We ran DFT (r2SCAN) on Ba6Pd2O in P21/c and found that its volume is 37.5 Å³ per atom.

When Na₃ScTe₆Tm₂ in C2/m is calculated with r²SCAN+rVV10, the volume is 29.7 Å³ per atom.

When CoCuO₄Pd in Imma is calculated with r²SCAN+U, the volume is 10.2 Å³ per atom.

We ran DFT (r2SCAN) on Ir2Cu in P-3m1 and found that its volume is 13.5 Å³ per atom.

When NaLiS in Pnma is calculated with DFT (r2SCAN), the volume is 17.0 Å³ per atom.

When B₂Ir₅Sc₂Si in P4/mbm is calculated with DFT (r2SCAN), the volume is 13.1 Å³ per atom. In the lab, it shows a volume of 13.06 Å³/atom (diffraction).

When AgSc₃Zn₈ in R3m is calculated with DFT (r2SCAN), the volume is 16.1 Å³ per atom.

We ran DFT (r2SCAN) on Ca4In2Sn5 in P2/m and found that its volume is 27.2 Å³ per atom.